First-principles data

With HSE06 hybrid DFT, we obtain for SiGe9 in R3m, No. 160 a computed smallest direct gap of 0.855 eV and a hole mass (harmonic mean over directions) of 0.090 m_e.
Calculations on PtNi2 in Cmcm, No. 63 with PBEsol+DMFT yield a largest lasting moment of a d shell in the paramagnet of 0.335 μB, a largest instantaneous moment of a d shell of 1.064 μB and a mass enhancement of the quasiparticles of 1.901.
With r2SCAN meta-GGA, we obtain for PbTiO3 in C2/m, No. 12 (with the lattice vectors of PbHfO3) a computed smallest direct gap of 2.646 eV.
Calculations on TiSnO4 in Cmmm, No. 65 with PET-OMat-S (machine-learned potential) yield a highest zone-centre vibration of the computed cell of 734.1 cm⁻¹.
With SG4, we obtain for Pb3CdS2Se2 in R3m, No. 160 a computed smallest direct gap of 0.364 eV.
In experiments on LiNbO3 (R-3), the highest zone-centre phonon is 738 cm⁻¹ (powder, Raman scattering). With r²SCAN+D3(BJ)-ATM, we obtain for ilmenite-type LiNbO3 in R-3 (remark: without LO-TO splitting) a highest zone-center phonon of 792 cm-1.
With DD-r²SCANH, we obtain for CuAlC4N4 in P-43m, No. 215 a computed smallest direct gap of 6.433 eV.
Calculations on Si6GeCSn4 in C2, No. 5 ((001) plane strained biaxially by +2.4%, remaining dimensions unchanged) with r2SCAN meta-GGA yield a mean distance to the nearest neighbour of 2.340 Å, a shortest distance from Sn to its first shell of neighbours of 2.320 Å and a longest distance from Sn to its first shell of neighbours of 2.655 Å.